At the r2SCAN+U level, Ni4O5H4F2 [P4/mbm] shows a weighted surface energy of the Wulff shape of 0.39 J/m², a largest {hkl} Wulff area fraction of 65 %, a flatness of the Wulff polyhedron of 1, a particle elongation (Gibbs–Wulff construction) of 2.32 and a 5 nm particle formation energy of -1.345 eV per atom. According to DFT-r2SCAN, Sr7Si21N32 [Pm] has a bulk modulus B of 167 GPa. According to DFT-r2SCAN, Al2Y11Ge8 [I4/mmm] has a net magnetic moment μ of 0.0 Bohr magnetons per atom. At the DFT-r2SCAN level, Bi3Pd3O11 [Pn-3] (remark: the magnetic order is undecided) shows a net magnetic moment μ of 0.1 Bohr magnetons per atom. According to r2SCAN+rVV10, IrCo3Ge3Sb6Se3 [R3] has a bulk modulus B of 102 GPa. According to DFT-r2SCAN, Os4ThNa2Si2P2 [P4/nmm] has a particle elongation (Gibbs–Wulff construction) of 1, a flatness of the Wulff polyhedron of 4.75, a largest {hkl} Wulff area fraction of 71 %, a weighted surface energy of the Wulff shape of 0.72 J/m², a 5 nm particle formation energy of -0.448 eV per atom and a sphericity (Wulff construction) of 0.63. At the DFT-r2SCAN level, the (211) face of Sn7Co3 [Im-3m] (spin-paired calculation) shows a surface formation energy of 0.6 J/m². At the DFT-r2SCAN level, AlNi3Fe2 [C2/m] shows a density ρ of 7.66 g/cc, an energy relative to competing phases of 41 meV atom⁻¹, an atomisation energy per atom of 4.74 eV per atom and a DOS at EF of 0.46 per eV per atom. According to r2SCAN+rVV10, GaAgP2S6 [P-31c] has a volume per atom of 20 A^3/atom. At the r2SCAN+rVV10 level, Sn3Se [Pmm2] shows a volume per atom of 27 A^3/atom. At the DFT-r2SCAN level, GaScGe [Cmcm] shows a formation energy per atom of -0.6 eV per atom. At the DFT-r2SCAN level, La2TeO6 [P21] shows an electron polaron level below the CBM of 3.03 eV, an energy gain on self-trapping of an excess electron of 1.22 eV and an electron self-trapping energy at a metal or metalloid site of 1.22 eV. At the optB86b-vdW level, BiO(NO3) [Cmme] shows a formation energy per atom of -0.7 eV per atom. According to derived from HSE06, and from the study of self-trapping (r2SCAN+rVV10, with the carrier's self-interaction removed), with any spin-orbit correction, ordered K0.5Na0.5InF3 [Pc] has a theoretical Eg (incl. any SOC shift) − STH level depth of 1.37 eV. According to DFT-r2SCAN, Sn2Zr7N6 [R-3m] has a formation energy per atom of -1.6 eV per atom. According to DFT-r2SCAN, W11HfLu7SbO48 [P1] has a formation energy per atom of -2.8 eV per atom. At the r2SCAN+rVV10 level, RbSn2As2 [C2/m] shows a volume per atom of 29 A^3/atom. At the DFT-r2SCAN level, WMo3N6 [P63/mcm] (rich: N) shows a surface energy γ of the lowest-energy face in its most stable termination at the nitrogen-rich limit of 2.26 J/m². According to DFT-HSE06, 2H-WSeS has a theoretical minimum vertical gap between the valence and conduction bands of 2.11 eV and a theoretical Eg^SOC of 1.37 eV. In experiments on WSeS (P3m1), the optical gap is 1.9 eV (film, 1 layer, 0 K, photoluminescence). In experiments on WSeS (alloy, P63/mmc), the optical gap is 1.77 eV (1 layer, micro-photoluminescence peak). At the r2SCAN+rVV10 level, the (311) face of Sr8ON4 [F-43m] (remark: may be polar) shows a surface formation energy of 0.7 J/m². According to a search for surface states (r2SCAN), Ir2SrS4 [P21/m] (remark: may differ on a face or cut of like energy) has a theoretical in-gap extent of occupied surface states above the bulk VBM of 0.00 eV. According to DFT-r2SCAN, CsOCN [Ima2] has a net magnetic moment μ of 0.0 Bohr magnetons per atom. At the DFT-r2SCAN level, the (20-1) face of TiSi17N24 [Pm] shows a surface formation energy of 2.2 J/m². At the DFT-r2SCAN level, Hf15Sc13Nd2N30 [C2/m] shows a volume per atom of 12 A^3/atom.